Simulation summary

- RuRhAl2 intermetallic (P4/mmm): PBEsol elastic stiffness coefficient c13 141.8 GPa, elastic stiffness coefficient c33 364.2 GPa, elastic stiffness coefficient c44 128.1 GPa, polarization-averaged intraband plasma energy 5.985 eV, unscreened plasma energy in the basal plane 6.106 eV, intraband plasma frequency ωp (E ∥ c) 5.736 eV
- MgZnSe2 (R3m): PBEsol elastic stiffness coefficient c13 35.93 GPa, elastic stiffness coefficient c33 97.29 GPa, elastic stiffness coefficient c44 15.92 GPa, Poisson's ratio from the Hill-averaged bulk and shear moduli 0.339, longitudinal sound speed in the polycrystalline material 4.395 km s⁻¹, transverse sound velocity vt of the polycrystalline aggregate 2.168 km s⁻¹
- PtCu2Al intermetallic (P-3m1): PBEsol elastic stiffness coefficient c13 111.3 GPa, elastic stiffness coefficient c33 308.4 GPa, elastic stiffness coefficient c44 61.45 GPa, polarization-averaged intraband plasma energy 6.473 eV, unscreened plasma energy in the basal plane 7.294 eV, intraband plasma frequency ωp (E ∥ c) 4.394 eV
- C2SiTa (P-4m2): PBEsol elastic stiffness coefficient c13 148.5 GPa, elastic stiffness coefficient c33 340.0 GPa, elastic stiffness coefficient c44 63.43 GPa, polarization-averaged intraband plasma energy 4.688 eV, unscreened plasma energy in the basal plane 5.075 eV, intraband plasma frequency ωp (E ∥ c) 3.796 eV
- CuAu-ordered GaAlN2 (P-4m2): PBEsol elastic stiffness coefficient c13 152.2 GPa, elastic stiffness coefficient c33 274.2 GPa, elastic stiffness coefficient c44 162.6 GPa, Poisson's ratio from the Hill-averaged bulk and shear moduli 0.259, empirical-model Hv 16.85 GPa, longitudinal sound speed in the polycrystalline material 8.509 km s⁻¹
- ordered ZnS0.5Te0.5 (P-4m2), (001) plane strained biaxially by +1.2%: PBEsol elastic stiffness coefficient c13 48.17 GPa, elastic stiffness coefficient c33 78.10 GPa, elastic stiffness coefficient c44 36.35 GPa, E_strained − E_unstrained 1.297 meV atom⁻¹, mean in-plane stress (negative in compression) 0.918 GPa, Poisson's ratio from the Hill-averaged bulk and shear moduli 0.299
- InAl2BN4 (P-42m), -1% uniaxial strain along [001]: PBEsol elastic stiffness coefficient c13 160.8 GPa, elastic stiffness coefficient c33 301.9 GPa, elastic stiffness coefficient c44 157.3 GPa, E_strained − E_unstrained 0.695 meV atom⁻¹, longitudinal stress in uniaxial tension (+) or compression (−) -2.026 GPa, Poisson's ratio from the Hill-averaged bulk and shear moduli 0.266
- Mg3STe2 (I-4m2): PBEsol+D3 elastic stiffness coefficient c13 43.29 GPa, elastic stiffness coefficient c33 48.60 GPa, elastic stiffness coefficient c44 18.09 GPa, Poisson's ratio from the Hill-averaged bulk and shear moduli 0.378, longitudinal sound speed in the polycrystalline material 4.310 km s⁻¹, transverse sound velocity vt of the polycrystalline aggregate 1.906 km s⁻¹
- hcp Hf (P63/mmc): PBEsol elastic stiffness coefficient c13 74.27 GPa, elastic stiffness coefficient c33 205.7 GPa, elastic stiffness coefficient c44 51.33 GPa, Poisson's ratio from the Hill-averaged bulk and shear moduli 0.292, longitudinal sound speed in the polycrystalline material 3.707 km s⁻¹, transverse sound velocity vt of the polycrystalline aggregate 2.010 km s⁻¹; vs lab value: C13 65.8 GPa (hcp, single crystal, 73 K, contains 4.1 mass% Zr), C33 197 GPa (hcp, single crystal), C44 55.7 GPa, Poisson's ratio 0.26 (hcp), longitudinal speed of sound 3840 m/s (polycrystal), transverse speed of sound 2000 m/s (hcp)
- Nb2MoRu (P4/mmm): PBEsol elastic stiffness coefficient c13 149.7 GPa, elastic stiffness coefficient c33 430.9 GPa, elastic stiffness coefficient c44 79.97 GPa, polarization-averaged intraband plasma energy 4.393 eV, unscreened plasma energy in the basal plane 4.483 eV, intraband plasma frequency ωp (E ∥ c) 4.209 eV
- PbTe (lead monotelluride) (P-6m2): PBEsol elastic stiffness coefficient c13 33.85 GPa, elastic stiffness coefficient c33 94.35 GPa, elastic stiffness coefficient c44 17.83 GPa, Poisson's ratio from the Hill-averaged bulk and shear moduli 0.360, longitudinal sound speed in the polycrystalline material 2.569 km s⁻¹, transverse sound velocity vt of the polycrystalline aggregate 1.200 km s⁻¹; vs lab value: PbTe (Fm-3m): Poisson's ratio 0.26; PbTe (NaCl type, Fm-3m): longitudinal speed of sound 2900 m/s, transverse speed of sound 1.6 km/s
- B2GaN2P (I-4m2): r2SCAN elastic stiffness coefficient c13 132.3 GPa, elastic stiffness coefficient c33 431.1 GPa, elastic stiffness coefficient c44 197.7 GPa, Poisson's ratio from the Hill-averaged bulk and shear moduli 0.188, empirical-model Hv 25.67 GPa, longitudinal sound speed in the polycrystalline material 10.12 km s⁻¹
- CHfSiZr (P4/mmm): r2SCAN elastic stiffness coefficient c13 63.08 GPa, elastic stiffness coefficient c33 332.0 GPa, elastic stiffness coefficient c44 76.48 GPa, Poisson's ratio from the Hill-averaged bulk and shear moduli 0.238, longitudinal sound speed in the polycrystalline material 6.013 km s⁻¹, transverse sound velocity vt of the polycrystalline aggregate 3.527 km s⁻¹
- hexagonal close-packed osmium: r2SCAN+rVV10 elastic stiffness coefficient c13 250.0 GPa, elastic stiffness coefficient c33 894.5 GPa, elastic stiffness coefficient c44 274.1 GPa, Poisson's ratio from the Hill-averaged bulk and shear moduli 0.240, longitudinal sound speed in the polycrystalline material 6.017 km s⁻¹, transverse sound velocity vt of the polycrystalline aggregate 3.518 km s⁻¹; vs lab value: C13 217.8 GPa (single crystal, 300 K), C33 819.9 GPa (single crystal, 300 K), C44 259.2 GPa (single crystal, 300 K), Poisson's ratio 0.25 (hcp), longitudinal speed of sound 5750 m/s (polycrystal, 293 K), transverse speed of sound 3340 m/s, or 3.34 km/s (hcp)
- AgCNO (R3m): PBEsol elastic stiffness coefficient c13 29.11 GPa, elastic stiffness coefficient c33 70.14 GPa, elastic stiffness coefficient c44 1.94 GPa, Poisson's ratio from the Hill-averaged bulk and shear moduli 0.445, longitudinal sound speed in the polycrystalline material 2.875 km s⁻¹, transverse sound velocity vt of the polycrystalline aggregate 0.908 km s⁻¹
- Ru (elemental ruthenium), external pressure of 3 GPa: PBEsol elastic stiffness coefficient c13 204.6 GPa, elastic stiffness coefficient c33 728.9 GPa, elastic stiffness coefficient c44 211.7 GPa, Poisson's ratio from the Hill-averaged bulk and shear moduli 0.249, longitudinal sound speed in the polycrystalline material 7.203 km s⁻¹, transverse sound velocity vt of the polycrystalline aggregate 4.165 km s⁻¹; vs lab value: Ru (P63/mmc) at ambient pressure: longitudinal speed of sound 6.78 km/s (single crystal, 295 K); Ru (hcp, P63/mmc) at ambient pressure: C33 633.7 GPa (single crystal, 173 K), Poisson's ratio 0.25 (298 K, annealed), transverse speed of sound 3740 m/s; Ru (hexagonal, P63/mmc) at ambient pressure: C13 167.4 GPa (single crystal, 293 K, ultrasonic), C44 189.2 GPa (single crystal, 293 K, ultrasonic)
- rutile-type silicon(IV) oxide, external pressure of 16 GPa: LDA elastic stiffness coefficient c13 235.7 GPa, elastic stiffness coefficient c33 830.7 GPa, elastic stiffness coefficient c44 281.9 GPa, Poisson's ratio from the Hill-averaged bulk and shear moduli 0.249, longitudinal sound speed in the polycrystalline material 12.43 km s⁻¹, transverse sound velocity vt of the polycrystalline aggregate 7.188 km s⁻¹; vs lab value: SiO2 (stishovite (rutile structure), P42/mnm) at ambient pressure: C13 203 GPa (298 K), C33 776 GPa (298 K); SiO2 (stishovite, P42/mnm) at ambient pressure: C44 258 GPa (Brillouin scattering), Poisson's ratio 0.217, longitudinal speed of sound 11.7 km/s (298 K, isotropic average from elastic moduli), transverse speed of sound 7.36 km/s (298 K, isotropic average from elastic moduli)
- HgZn2S3 (mercury zinc sulfide) (P3m1): AM05 elastic stiffness coefficient c13 43.56 GPa, elastic stiffness coefficient c33 122.1 GPa, elastic stiffness coefficient c44 23.17 GPa, Poisson's ratio from the Hill-averaged bulk and shear moduli 0.325, longitudinal sound speed in the polycrystalline material 4.291 km s⁻¹, transverse sound velocity vt of the polycrystalline aggregate 2.184 km s⁻¹
- Mg2ZnO3 (magnesium zinc oxide) (I4/mmm), (001) plane strained biaxially by +1.5%: PBEsol elastic stiffness coefficient c13 110.8 GPa, elastic stiffness coefficient c33 302.7 GPa, elastic stiffness coefficient c44 121.4 GPa, E_strained − E_unstrained 3.330 meV atom⁻¹, mean in-plane stress (negative in compression) 4.101 GPa, Poisson's ratio from the Hill-averaged bulk and shear moduli 0.237
- AlB2-type scandium diboride: PBEsol elastic stiffness coefficient c13 77.25 GPa, elastic stiffness coefficient c33 381.3 GPa, elastic stiffness coefficient c44 194.4 GPa, Poisson's ratio from the Hill-averaged bulk and shear moduli 0.122, longitudinal sound speed in the polycrystalline material 11.22 km s⁻¹, transverse sound velocity vt of the polycrystalline aggregate 7.356 km s⁻¹
- Ta2RuCu (I4/mmm): PBEsol elastic stiffness coefficient c13 192.3 GPa, elastic stiffness coefficient c33 346.9 GPa, elastic stiffness coefficient c44 111.3 GPa, polarization-averaged intraband plasma energy 5.726 eV, unscreened plasma energy in the basal plane 5.826 eV, intraband plasma frequency ωp (E ∥ c) 5.518 eV
- Al3As2Sb (I-4m2): LDA elastic stiffness coefficient c13 51.90 GPa, elastic stiffness coefficient c33 100.1 GPa, elastic stiffness coefficient c44 46.83 GPa, Poisson's ratio from the Hill-averaged bulk and shear moduli 0.273, empirical-model Hv 5.533 GPa, longitudinal sound speed in the polycrystalline material 5.403 km s⁻¹
- HgMgS2 (P3m1): PBEsol elastic stiffness coefficient c13 42.47 GPa, elastic stiffness coefficient c33 88.16 GPa, elastic stiffness coefficient c44 13.55 GPa, Poisson's ratio from the Hill-averaged bulk and shear moduli 0.375, longitudinal sound speed in the polycrystalline material 3.989 km s⁻¹, transverse sound velocity vt of the polycrystalline aggregate 1.784 km s⁻¹
- RuCuTi2 intermetallic (P4/mmm): PBEsol elastic stiffness coefficient c13 144.4 GPa, elastic stiffness coefficient c33 215.1 GPa, elastic stiffness coefficient c44 70.58 GPa, Poisson's ratio from the Hill-averaged bulk and shear moduli 0.338, longitudinal sound speed in the polycrystalline material 5.915 km s⁻¹, transverse sound velocity vt of the polycrystalline aggregate 2.928 km s⁻¹
- gamma-TiAl (P4/mmm): PBEsol elastic stiffness coefficient c13 91.58 GPa, elastic stiffness coefficient c33 175.1 GPa, elastic stiffness coefficient c44 120.3 GPa, Poisson's ratio from the Hill-averaged bulk and shear moduli 0.254, longitudinal sound speed in the polycrystalline material 7.391 km s⁻¹, transverse sound velocity vt of the polycrystalline aggregate 4.246 km s⁻¹; vs lab value: TiAl (γ, P4/mmm): Poisson's ratio 0.238
- NbAs (niobium monoarsenide) (P63/mmc): PBEsol elastic stiffness coefficient c13 149.4 GPa, elastic stiffness coefficient c33 256.7 GPa, elastic stiffness coefficient c44 106.8 GPa, polarization-averaged intraband plasma energy 2.458 eV, unscreened plasma energy in the basal plane 2.511 eV, intraband plasma frequency ωp (E ∥ c) 2.347 eV
- GaGeHSr (P3m1): PBEsol elastic stiffness coefficient c13 23.38 GPa, elastic stiffness coefficient c33 66.06 GPa, elastic stiffness coefficient c44 42.73 GPa, Poisson's ratio from the Hill-averaged bulk and shear moduli 0.181, longitudinal sound speed in the polycrystalline material 4.602 km s⁻¹, transverse sound velocity vt of the polycrystalline aggregate 2.873 km s⁻¹
- ordered Mg0.5Zn0.5O (P-6m2): PBEsol elastic stiffness coefficient c13 101.0 GPa, elastic stiffness coefficient c33 223.0 GPa, elastic stiffness coefficient c44 83.97 GPa, Poisson's ratio from the Hill-averaged bulk and shear moduli 0.339, longitudinal sound speed in the polycrystalline material 6.862 km s⁻¹, transverse sound velocity vt of the polycrystalline aggregate 3.385 km s⁻¹
- PtCuAl intermetallic (P3m1): r2SCAN elastic stiffness coefficient c13 121.9 GPa, elastic stiffness coefficient c33 305.3 GPa, elastic stiffness coefficient c44 58.36 GPa, polarization-averaged intraband plasma energy 7.115 eV, unscreened plasma energy in the basal plane 6.728 eV, intraband plasma frequency ωp (E ∥ c) 7.832 eV
- hexagonal niobium diboride: r2SCAN elastic stiffness coefficient c13 194.0 GPa, elastic stiffness coefficient c33 439.1 GPa, elastic stiffness coefficient c44 229.0 GPa, polarization-averaged intraband plasma energy 8.646 eV, unscreened plasma energy in the basal plane 8.517 eV, intraband plasma frequency ωp (E ∥ c) 8.899 eV
- Al2AsP (R-3m): PBEsol elastic stiffness coefficient c13 70.84 GPa, elastic stiffness coefficient c33 151.1 GPa, elastic stiffness coefficient c44 58.12 GPa, Poisson's ratio from the Hill-averaged bulk and shear moduli 0.286, longitudinal sound speed in the polycrystalline material 6.482 km s⁻¹, transverse sound velocity vt of the polycrystalline aggregate 3.549 km s⁻¹
- MoCoNiCu intermetallic (I-4m2): PBEsol elastic stiffness coefficient c13 195.1 GPa, elastic stiffness coefficient c33 352.6 GPa, elastic stiffness coefficient c44 118.5 GPa, polarization-averaged intraband plasma energy 4.213 eV, unscreened plasma energy in the basal plane 4.956 eV, intraband plasma frequency ωp (E ∥ c) 2.030 eV